Simulation summary

With r²SCAN+rVV10, we obtain for beryllium hexaaluminate [#14] a cell volume per atom of 8.6 Å³ per atom. In experiments on NaI (Fm-3m), a = 6.46 Å (rock-salt (B1), 298 K). Calculations on B1 sodium iodide with HSE06+D3 yield a lattice constant a of 6.283 Å. Experimentally, Cd3 Cs2 Te4 (Ibam) has a band gap of 2.45 eV (direct). Calculations on Cd3 Cs2 Te4 [#72] (on the r2SCAN+rVV10 structure) with r²SCANh yield a calculated electronic band gap of 2.70 eV. Calculations on AlB2-type vanadium diboride with r²SCAN+D4 yield an elastic stiffness constant C33 of 529 GPa, an elastic stiffness constant C44 of 245 GPa and an elastic stiffness constant C66 of 306 GPa. In experiments on RuP4 (P-1), a = 4.713 Å (diffraction, on the paper's own axes). With LAK, we obtain for beta-RuP4 [P-1] a lattice constant a of 4.777 Å, a cell parameter along the b axis of 7.247 Å, a length of lattice vector c of 7.614 Å, an α of 111.14 °, an angle between the a and c axes of 90.39 ° and a γ of 100.47 °. In the lab, Na2O (Fm-3m) shows a formation enthalpy of -99 kcal/mol (298 K). With PBE+D3, we obtain for Na2O [Fm-3m] a formation energy from the elements of -1.32 eV per atom. In experiments on PbCrO4 (P21/c), b = 7.406 Å (4.5 K, time-of-flight neutron powder diffraction, on the paper's own axes). Calculations on crocoite (lead chromate) with r²SCAN+rVV10 yield a lattice constant a of 6.760 Å, a cell parameter along the b axis of 7.371 Å, a length of lattice vector c of 8.688 Å and an angle between the a and c axes of 127.53 °. With revTPSS, we obtain for tungsten tetrachloride [#12] a spin moment of tungsten of 0.00 μ_B. Experiment gives Cs2AgSbCl6 (Fm-3m) a = 10.664 Å (213 K, diffraction). With revPBE, we obtain for elpasolite cesium silver antimony chloride a lattice constant a of 11.093 Å. Measurements on CuI (F-43m) find an electronic permittivity of 4.84. Calculations on γ-CuI [F-43m] (on the r2SCAN+rVV10 structure) with DFT-r2SCAN yield an electronic part of the relative permittivity (ε_el) of 5.76. Calculations on PrAlO3 [R-3c] (on the r2SCAN+D4 structure) with DFT-r2SCAN (remark: of the electrons alone, at long wavelengths) yield a n of 2.07 and a birefringence δ of 0.0210. Measurements on GeP (C2/m) find a band gap of 0.9 eV. Calculations on monoclinic germanium phosphide (on the r2SCAN+rVV10 structure) with G0W0@r²SCAN, plus r²SCAN's shift by spin-orbit coupling yield a calculated electronic band gap of 1.21 eV. Experiment gives Ba1 I4 O12 Pd1 (P1) a volume of 16.60 Å³/atom (293 K, diffraction). With revPBE+D3, we obtain for Ba1 I4 O12 Pd1 [#1] a cell volume per atom of 16.7 Å³ per atom. In experiments on YN (Fm-3m), the smallest direct gap is 1.45 eV (powder, optical absorption edge). With B3LYP, we obtain for B1 yttrium nitride a calculated smallest valence-to-conduction band separation at the same k-point of 2.06 eV. With HSE06 with spin-orbit coupling, we obtain for magnesium sulfide [#216] (on the r2SCAN structure) a calculated electronic band gap of 4.50 eV. Calculations on gold monoselenide [#12] with DFT-r2SCAN yield a calculated smallest valence-to-conduction band separation at the same k-point of 1.21 eV. In the lab, AgAuTe4 (P2/c) shows b = 4.478 Å (X-ray structure refinement, on the paper's own axes). Calculations on AgAuTe4 [P2/c] with PBE+D3 yield a lattice constant a of 8.877 Å, a cell parameter along the b axis of 4.359 Å, a length of lattice vector c of 10.134 Å and an angle between the a and c axes of 124.33 °. With BEEF-vdW, we obtain for tetragonal Mn2B [I4/mcm] a spin moment of manganese of 1.68 μ_B and a spin moment of boron of 0.00 μ_B. Measurements on Ba1 Cu2 Ge1 S4 (P31) find a volume of 21.65 Å³/atom (diffraction). Calculations on Ba1 Cu2 Ge1 S4 [#152] with vdW-DF2 yield a cell volume per atom of 25.3 Å³ per atom. Calculations on B2 Ce1 Co3 [#191] with MS2 yield a magnetization M of 0.02 Bohr magnetons per atom. With DFT-PBE, we obtain for monoclinic lanthanum vanadate a formation energy from the elements of -3.03 eV per atom. With HSE06+D3, we obtain for marcasite iron ditelluride [#58] a spin moment of iron of 0.00 μ_B. In the lab, SrF2 (Fm-3m) shows a highest zone-centre phonon of 383 cm⁻¹ (fluorite, 300 K). With rev-vdW-DF2, we obtain for strontiofluorite (strontium fluoride) (remark: without LO-TO splitting) an ω_max(Γ) of 284 cm⁻¹. When Tb3Fe5O12 (Ia-3d) is measured, a = 12.45 Å (garnet). Calculations on TbIG (terbium iron garnet) with r²SCAN+D4 yield a lattice constant a of 12.347 Å.